| formula | space group | theory | result | experiment |
|---|---|---|---|---|
| Ba1 La1 Mg1 O6 Sb1 | No. 216 | HSE06 hybrid DFT | calculated least direct gap 5.24 eV; calculated band gap with spin-orbit coupling 5.23 eV; calculated least direct gap with spin-orbit coupling 5.23 eV | - |
| Cs2MnVBr6 | Fm-3m | HSE06 hybrid DFT | calculated band gap 3.1 eV | - |
| Am2 Be2 Ge1 O7 | No. 113 | r²SCAN shifted to the HSE06 gap | refractive index at 589 nm (across c) 2.03; refractive index at 589 nm (along c) 1.90 | - |
| Ge1 Hf1 Te4 | No. 36 | HSE06 hybrid DFT | calculated least direct gap 0.87 eV; calculated band gap with spin-orbit coupling 0.65 eV; calculated least direct gap with spin-orbit coupling 0.73 eV | band gap 0.6 eV (UV-vis-NIR absorption) |
| gibbsite aluminium hydroxide | No. 14 | r²SCAN+rVV10 | electron mass within layers 0.47 m_e; electron density of states mass 0.47 m_e; effective density of conduction states at 300 K 8.1e+18 per cm³; distance to the next conduction band 1.39 eV; hole mass 15 m_e; hole mass within layers 10 m_e | - |
| Al9 Ni3 Sc2 | No. 15 | r2SCAN meta-GGA | log moment slope with log volume 3.55; hydrostatic bulk modulus 119 GPa | - |
| F6 Mn1 Rb4 | No. 167 | r²SCAN+U | formation energy -2.9 eV/atom | - |
| Ca1 La2 Mg3 | No. 123 | r2SCAN meta-GGA | elastic constant (C11) 41.1 GPa; elastic constant (C12) 31.0 GPa; elastic constant (C13) 23.0 GPa; elastic constant (C33) 41.7 GPa; elastic constant (C44) 29.0 GPa; elastic constant (C66) 35.5 GPa | - |
| MoFe2Pt | I-4m2 | r2SCAN meta-GGA | colour CIELAB (L*) 81; colour CIELAB (a*) 1; colour CIELAB (b*) -2; colour CIELAB (C*) 3 | - |
| NbPd6Bi | P4/mmm | r2SCAN meta-GGA | states at the Fermi level 0.64 per eV per atom | - |
| Au4 Ta1 | No. 139 | r2SCAN meta-GGA | states at the Fermi level 0.40 per eV per atom | - |
| C$_{6}$H$_{5}$N$_{2}$O$_{6}$Rb | No. 14 | r²SCAN+rVV10 | electron mass (along b) 8.8 m_e; electron mass (at 25° from [10−1]) 13 m_e; electron mass (at 11° from [101]) 24 m_e | - |
| Ag1 Hf3 Mo2 | No. 123 | r2SCAN meta-GGA | interband ε2 (0.5 eV) 98; interband ε2 (0.75 eV) 65; interband ε2 (1 eV) 42; interband ε2 (1.25 eV) 31; interband ε2 (1.5 eV) 22; interband ε2 (2 eV) 12 | - |
| Hf4Ni3Cu | Pmm2 | r2SCAN meta-GGA | mean interband ε2 from 800 to 2500 nm 44 | - |
| Cr1 Ni14 W1 | No. 123 | r2SCAN meta-GGA | plasma frequency 3.06 eV; rms Fermi velocity 1.83 ×10⁵ m/s; resistivity times mean free path 12.8 ×10⁻¹⁶ Ω m²; lowest plasma frequency 2.34 eV; highest plasma frequency 3.37 eV; resistivity times mean free path along best axis 11.1 ×10⁻¹⁶ Ω m² | - |
| rock-salt tantalum carbide | No. 225 | r2SCAN meta-GGA | mean Bader basin volume (Ta) 10.7 Å³; mean Bader basin volume (C) 11.5 Å³ | - |
| La8 Ru2 Zn1 | No. 12 | r2SCAN meta-GGA | states at the Fermi level per eV per atom of its element (La 5d) 1.00; states at the Fermi level per eV per atom of its element (La 4f) 0.084; states at the Fermi level per eV per atom of its element (Ru 4d) 0.27; states at the Fermi level per eV per atom of its element (Zn 3d) 0.015 | - |
| Ac1 Co1 Ir1 O6 | No. 149 | r²SCAN+U | electrons per atom (filled shells, Co 3d) 7.1; band centre from the valence band top (filled shells, Co 3d) -2.42 eV; electrons per atom (filled shells, Ac 6d) 0.9; band centre from the valence band top (filled shells, Ac 6d) -3.78 eV; electrons per atom (filled shells, Ac 5f) 0.4; band centre from the valence band top (filled shells, Ac 5f) -3.11 eV | - |
| As1 Pd6 Zn1 | No. 123 | r2SCAN meta-GGA | colour CIELAB (L*) 85; colour CIELAB (a*) 0.00; colour CIELAB (b*) 1; colour CIELAB (C*) 1 | - |
| Ca2 Nb1 Pt3 Si4 | No. 115 | r2SCAN meta-GGA | quadrupole coupling size (Nb) 18.2 MHz; highest NQR line (Nb) 3.04 MHz | - |
| C2 La1 Mn1 | No. 9 | r2SCAN meta-GGA | magnetic moment 0.6 μB/atom | - |
| Cr1 S4 Ti1 Zn1 | No. 74 | HSE06 hybrid DFT | calculated band gap 1.5 eV | - |
| Y3CmS6 | P21/m | r2SCAN meta-GGA | sizes of spin moments (with spin-orbit coupling, Cm) 6.58 μB | - |
| Sr2B2S5 | P1 | r²SCAN+rVV10 | mean Bader basin volume (Sr) 19.9 Å³; mean Bader basin volume (B) 4.7 Å³; mean Bader basin volume (S) 34.0 Å³ | - |
| Ca1 Ni2 O4 | No. 62 | r²SCAN+U | magnetic moment 0.3 μB/atom | - |
| Ag2 Br6 Cs2 Pd1 | No. 12 | r²SCAN+rVV10 | electron density of states mass 9.1 m_e; effective density of conduction states at 300 K 6.9e+20 per cm³; distance to the next conduction band 2.11 eV; hole mass 1.5 m_e; hole density of states mass 1.7 m_e; effective density of valence states at 300 K 5.8e+19 per cm³ | - |
| Na2Sn3Te6 | C2/m | r²SCAN+rVV10 | reflectance (450 nm) 33 %; reflectance (550 nm) 32 %; reflectance (633 nm) 32 %; reflectance (650 nm) 32 % | - |
| C1 Ni1 Pd1 Y2 | No. 123 | r2SCAN meta-GGA | resistivity times mean free path along worst axis 23.1 ×10⁻¹⁶ Ω m² | - |
| Y2NiIr4Ga3 | P-4m2 | r2SCAN meta-GGA | magnetisation 0.049 T; spin polarisation at Fermi level -27 % | - |
| Al1 Ni12 Zr3 | No. 123 | r2SCAN meta-GGA | nearest neighbours (Ni–Al) 2.48 Å; nearest neighbours (Ni–Ni) 2.48 Å; nearest neighbours (Zr–Ni) 2.60 Å | - |
| F5 Rb1 Ti1 | No. 74 | r2SCAN meta-GGA | electron mass (along a) 2.0 m_e | - |
| As2 Ce2 O2 Pd1 Ti1 | No. 115 | HSE06 hybrid DFT | sizes of the largest moments within atomic spheres (Ce) 0.92 μB | - |